DFT results

When SrNiO2 (Cmcm) is measured, the volume is 14.34 Å³/atom (diffraction).
Task: estimate the GGA-PBEsol result for SrNiO2 (space group Cmcm, No. 63) (spin-paired calculation).
Answer: atomic volume 14 Å³ per atom

Experiment gives C (Fd-3m) a highest zone-centre phonon of 1332 cm⁻¹ (diamond, single crystal, Raman).
Q: What does PBEsol+D3(BJ) give for cubic diamond (carbon) (remark: without LO-TO splitting)?
A: The top zone-centre optical mode is 1319 cm⁻¹.

Task: estimate the GGA-PBE result for Te2MoO9 (space group P4/mmm) (at 5 GPa).
Answer: electronic density of states near the Fermi level (within about 0.4 eV) 0.163 states/eV per atom

Task: estimate the MACE-MPA-0 (machine-learned potential) result for Li2Y (space group Fd-3m, No. 227).
Answer: bulk modulus B 15 GPa